{"compound": "lead hafnate", "space_group": "I4/mcm, no. 140", "method": "r2SCANh", "calculated minimum direct band gap [eV]": 3.416, "measured": "PbHfO3 (perovskite, Pbam): band gap = 3.4 eV (optical measurement)"}
{"compound": "BaYAgSe3", "space_group": "Cmcm", "system": "-1% biaxial strain in the (001) plane", "method": "HSE06", "calculated minimum direct band gap [eV]": 2.423}
{"compound": "Sn₃Si₂GeN₈", "space_group": "Cm, no. 8", "method": "GW (G₀W₀@r2SCAN)", "calculated minimum direct band gap [eV]": 2.344}
{"compound": "delafossite InAgO₂", "space_group": "R3̄m, no. 166", "system": "shear strain of +3.38% between the [11̄00] and [112̄0] directions", "method": "SCAN", "calculated minimum direct band gap [eV]": 1.417, "measured": "unstrained InAgO2 (3-layer polytype, R-3m): smallest direct gap = 3.0 eV (powder, diffuse reflectance)"}
{"compound": "Ag2InBr5", "space_group": "Cmcm", "method": "r²SCAN", "calculated minimum direct band gap [eV]": 1.527}
{"compound": "Zn₂Sc₂S₂Se₃", "space_group": "P3̄m1, no. 164", "system": "in the Zn₂Al₂S₂Se₃ lattice", "method": "rev-vdW-DF2", "calculated minimum direct band gap [eV]": 0.588}
{"compound": "NaCaLuH6", "space_group": "P-6", "system": "+0.8% biaxial strain in the (11-20) plane", "method": "r²SCAN", "calculated minimum direct band gap [eV]": 4.085}
{"compound": "Hf₄SnS₉Se", "space_group": "P3m1, no. 156", "system": "under 6 GPa", "method": "PBEsol0", "calculated minimum direct band gap [eV]": 2.821}